| Crystal | Space group | Case | Functional | Remark | Result | measured |
|---|---|---|---|---|---|---|
| MgPbCdCuTe4 | P2/m, #10 | - | TASK | - | mean density of states in a window of roughly ±0.2 eV centred on E_F 0.453 states/eV per atom | - |
| Au2MnGeSe4 | I-42m, #121 | - | HSE06 | - | calculated energy band gap 0.00 eV | - |
| PInO3 | Cmc21, #36 | - | MACE-MPA-0+D3(BJ) (machine-learned potential) | - | bulk modulus 74 GPa | - |
| ordered Sn0.5Ge0.5Se2 | C2, #5 | -3% uniaxial strain along [100] | vdW-DF2 | - | lowest optical-branch frequency at the BZ center (negative for an imaginary mode) 31.37 1/cm | - |
| Ca2Cu2Sn | Cmmm | on the lattice of Y2Cu2Sn | PET-OMat-S (machine-learned potential) | - | lowest optical-branch frequency at the BZ center (negative for an imaginary mode) 87.83 1/cm | - |
| Mn3Fe2 | P4/mmm, #123 | - | PET-OMat-S (machine-learned potential) | without LO-TO splitting | highest optical phonon frequency at Γ 274 1/cm | - |
| Ca3ZnAl3Ga2 | P-62m, #189 | on the lattice of Ca3ZnAl3Sn2 | r2SCAN | - | mean nearest-neighbour (NN) spacing 2.922 angstrom; ⟨d_NN⟩ (Ga site, 9-fold coordination) 3.046 angstrom | - |
| LaTaNbRu3 | I4/mmm | - | PET-OMat-S (machine-learned potential) | doubtful: the cell and its end members may not have kept one structure | ΔE_mix vs. P4/mmm LaNb2Ru3 and P4/mmm LaTa2Ru3 1.247 meV/atom | - |
| Ca4SnP | P4/mmm, #123 | - | MACE-MPA-0 (machine-learned potential) | - | volume per atom 31.2 Å3/atom | - |
| Lu2S3 | Pnma | - | HSE06+D3(BJ) | - | E_form -2.45 eV/atom | - |
| ordered InSBr0.5I0.5 | Cm, #8 | - | HSE06+D3 | - | lowest optical-branch frequency at the BZ center (negative for an imaginary mode) 27.94 1/cm | - |
| FeSi-type RuSi | P213, #198 | -0.5% uniaxial strain along [110] | PBEsol | - | volume per atom 12.9 Å3/atom | - |
| hexagonal MoSi2 | - | - | BEEF-vdW | without LO-TO splitting | highest optical phonon frequency at Γ 408 1/cm | MoSi2 (I4/mmm): highest zone-centre phonon = 440 cm⁻¹ (Raman scattering) |
| Ca2Sn3O8 | C2/m, #12 | -2% uniaxial strain along [010] | PBEsol | - | volume per atom 13.7 Å3/atom | - |
| SnSb2O6 | C2/c, #15 | - | PBEsol | - | E_form -1.36 eV/atom | - |
| ordered Ga0.2Al0.8N | I4/m, #87 | - | r2SCAN | - | lowest optical-branch frequency at the BZ center (negative for an imaginary mode) 248.4 1/cm | - |
| FeAl | Imma, #74 | - | r²SCAN+rVV10 | - | mean density of states in a window of roughly ±0.2 eV centred on E_F 0.545 states/eV per atom; average Fermi velocity 4.012 10⁵ m/s; DOS spin polarization near E_F -51.38 %; largest local spin magnetic moment μ_spin 2.403 Bohr magnetons | FeAl (Pm-3m): ordered moment = 0 μB (for Fe) |
| MgO | F-43m, #216 | - | PBEsol | - | calculated energy band gap 3.50 eV | MgO (Fm-3m): band gap = 7.8 eV (direct) |
| L12 CrPt3 | - | -1.5% biaxial strain in the (001) plane | LAK | - | net spin moment 0.83 Bohr magnetons per atom | unstrained Cr0.25Pt0.75 (Pm-3m): saturation moment per atom = 0.63 μB (spontaneous magnetization) |
| NbMo3C2N2 | P-3m1, #164 | - | optB88-vdW | doubtful: it includes the strain energy of another functional's geometry | E_form -0.47 eV/atom | - |
| ordered HgBr0.5I0.5 | P42cm, #101 | on the lattice of Au2BrI | rVV10 | - | mean density of states in a window of roughly ±0.2 eV centred on E_F 0.982 states/eV per atom | - |
| ordered Ba0.5Sr0.5CuSb | Imm2, #44 | - | HSE06 | doubtful | calculated energy band gap 0.45 eV | - |
| SrRhGe3 | I4mm | at 7.5 GPa | vdW-DF2 | - | calculated energy band gap 0.00 eV | - |
| Ba2SeH2 | I4/mmm | - | PET-OMAD-S (machine-learned potential) | - | lowest optical-branch frequency at the BZ center (negative for an imaginary mode) 68.90 1/cm | - |
| Hf4Ga2CN | P-3m1, #164 | on the lattice of Ti4Ga2CN | r2SCAN | - | resistivity ρ at 300 K 18.1 uOhm cm | - |
| RbNbO3 | P4mm | - | HSE06 | - | calculated energy band gap 3.10 eV | - |
| Ba2Sb2O5 | P21/c, #14 | - | r2SCAN | - | E_form -2.22 eV/atom | - |
| SnPbAuCl7 | P1, #1 | - | PBEsol | - | θ_D from elastic constants 141.1 K | - |
| SrMgCdInSn | C2, #5 | - | PET-OMAD-S (machine-learned potential) | - | highest Γ-point phonon frequency of the simulation cell 215.0 1/cm; ΔE_mix vs. I4mm SrMg2InSn and I4mm SrCd2InSn -12.22 meV/atom | - |
| MgCdZnSe3 | P1, #1 | - | evGW@r²SCAN | - | calculated direct band gap 3.088 eV | - |
| Ca2AuZn6 | P-3m1, #164 | - | SOGGA | - | volume per atom 17.8 Å3/atom | - |
| Hf2TaCN2 | I4mm, #107 | on the lattice of Hf2ZrCN2 | WC | - | mean density of states in a window of roughly ±0.2 eV centred on E_F 0.286 states/eV per atom | - |